{"formula": "NbS4Sn", "sg": "P-6m2, hexagonal", "xc": "DFT-LDA", "remark": "without LO-TO splitting", "top optical phonon [cm-1]": 368}
{"formula": "AlGaN2", "sg": "P3m1, trigonal", "case": "+2.4% biaxial strain parallel to (0001)", "xc": "DFT (PBEsol)", "remark": "without LO-TO splitting", "top optical phonon [cm-1]": 747}
{"formula": "AsGa6P2Sb3", "sg": "P3m1, trigonal", "xc": "DFT (PBEsol)", "remark": "without LO-TO splitting", "top optical phonon [cm-1]": 349}
{"formula": "zincblende BSb", "xc": "DFT (PBE)", "remark": "without LO-TO splitting", "top optical phonon [cm-1]": 582}
{"formula": "C2NbTa", "sg": "P4/mmm, tetragonal", "xc": "DFT (PBE)", "remark": "without LO-TO splitting", "top optical phonon [cm-1]": 603}
{"formula": "orthorhombic tridymite (O2Si)", "sg": "C2221, orthorhombic", "xc": "DFT (PBE)", "remark": "without LO-TO splitting", "top optical phonon [cm-1]": 1220, "lab value": "O2Si (P42/mnm): highest zone-centre phonon 966.2 cm⁻¹ (Raman)"}
{"formula": "Ag5CuSn2", "sg": "Pm, monoclinic", "xc": "MACE-MPA-0 (machine-learned potential)", "remark": "without LO-TO splitting", "top optical phonon [cm-1]": 143}
{"formula": "PbS6Ti2Zr", "sg": "P4/mmm, tetragonal", "xc": "SevenNet-0 (machine-learned potential)", "remark": "doubtful: it relaxed to a cell whose proportions differ from the given one's by over 8%; without LO-TO splitting", "top optical phonon [cm-1]": 431}
{"formula": "GeSi", "sg": "R-3m, rhombohedral", "xc": "DFT (PBE)", "remark": "without LO-TO splitting", "top optical phonon [cm-1]": 469, "lab value": "Si0.5Ge0.5 (diamond-type random alloy, Fd-3m): highest zone-centre phonon 490 cm⁻¹ (film, 300 K, Raman scattering)"}
{"formula": "Ga2SSe", "case": "two-dimensional structure", "xc": "DFT (PBE)", "remark": "without LO-TO splitting", "top optical phonon [cm-1]": 333}
{"formula": "LaNaO6Ti2", "sg": "I-42m, tetragonal", "case": "-1.2% biaxial strain parallel to (001)", "xc": "DFT (PBEsol)", "remark": "without LO-TO splitting", "top optical phonon [cm-1]": 829}
{"formula": "Ge2MgO5Zr", "sg": "P3m1, trigonal", "case": "+1.5% biaxial strain parallel to (0001)", "xc": "r²SCAN+rVV10", "remark": "without LO-TO splitting", "top optical phonon [cm-1]": 695}
{"formula": "In2Pt", "sg": "Fm-3m, cubic", "xc": "r2SCAN meta-GGA", "remark": "without LO-TO splitting", "top optical phonon [cm-1]": 137}
{"formula": "CdHgSSe", "sg": "P3m1, trigonal", "case": "ε_[0001] = +1.6%, uniaxial", "xc": "Stillinger-Weber (force field)", "remark": "without LO-TO splitting", "top optical phonon [cm-1]": 341}
{"formula": "double perovskite Cl6Cs2LaNa", "xc": "DFT (PBEsol)", "remark": "without LO-TO splitting", "top optical phonon [cm-1]": 278}
{"formula": "CuPt-ordered AlAs2Ga", "sg": "R3m, rhombohedral", "case": "ε_[1-100] = -1.5%, uniaxial", "xc": "GFN1-xTB (tight binding)", "remark": "without LO-TO splitting", "top optical phonon [cm-1]": 329}